Simulation summary

Crystal  Symmetry  Case  Functional  Remark  E_vac − E_CBM [eV]  observed
SiSn  P63/mmc  (0001) surface, 20.7 Å film, hydrogen-capped  TPSS  -  4.10  -
Ga3SeS2  C2/m  freestanding sheet, 1 layer  DFT-LDA  -  4.15  -
ZnCd3Se4  I-42m  freestanding sheet, 1 layer  HSE06@PBE  -  3.79  -
AlSb  -  (11-20) film, about 11 Å thick, with As for the outermost Sb  GGA-PBEsol  -  4.03  -
MgZn2O3  P3m1  (11-20) face, 6.5 Å film  PBE+D3(BJ)  -  3.91  -
monoclinic zirconium oxide  -  (010) face, 10.5 Å film  rev-vdW-DF2  -  2.16  ZrO2 (phase not stated): electron affinity = 2.5 eV
Al2PAs  P3m1  (11-20) face, 9.9 Å film  GGA-PBE  -  3.89  -
cotunnite-type thorium(IV) sulfide  -  (001) face, 8.6 Å film  DFT-LDA  -  4.09  -
Janus SnSSe  P3m1  sheet, 4 layers  r²SCAN  doubtful  5.91  -
Ga6TeSe3S2  Cm  freestanding sheet, 1 layer  PBE+D3(BJ)  doubtful  3.96  -
In4AlP3As2  R3m  (11-20) face, 4.2 Å film  r2SCAN+rVV10  -  3.59  -
InGa2SbAs2  P3m1  (11-20) face, 4.3 Å film  GGA-PBE  -  3.75  -
baddeleyite-type titania  -  (001) face, 4.9 Å film  GGA-PBE  -  4.61  TiO2 (phase not stated): electron affinity = 3.9 eV
2H-tungsten disulphide  -  freestanding sheet, 3 layers  rev-vdW-DF2  -  4.22  WS2 (R3m): electron affinity = 3.62 eV (film, 1 layer, inverse photoemission with UPS)
In2Hf2O7  C2/m  (010) face, 4.5 Å film  GGA-PBE  -  4.05  -
beta-GaSe  P63/mmc  sheet, 1 layer  PBEsol+D3(BJ)  -  3.58  GaSe (phase not stated): electron affinity = 3.35 eV
Pb2SnSe3  I4/mmm  (100) face, 4.3 Å film  GGA-PBEsol  -  3.56  -
Si3GeSn2  Imm2  (010) surface, 8.3 Å film, hydrogen-capped  r²SCAN  -  3.66  -
YScInN3  -  (010) film, about 7 Å thick (on the ordered crystal's own axes), with Ga for the outermost Y  GGA-PBE  -  4.26  -
cesium hexachlorostannate(IV) (Cs2SnCl6)  Fm-3m  (111) face, 11.5 Å film  HSEsol  -  3.73  -
WSSe  R3m  freestanding sheet, 2 layers  PBE+D3(BJ)  doubtful  4.52  -
Na2ThF6  P-62m  (10-10) face, 15.6 Å film  r2SCAN+D4  -  1.10  -
HgMgSeTe  R3m  (11-20) face, 13.5 Å film  GGA-PBEsol  -  4.36  -
α-GeTe  R3m  (11-20) surface, 8.4 Å film  GGA-PBE  -  4.07  GeTe (R3m): electron affinity = 4.2 eV (2e+20 carriers per cm³, from Al-Al2O3-GeTe junction, tunnelling)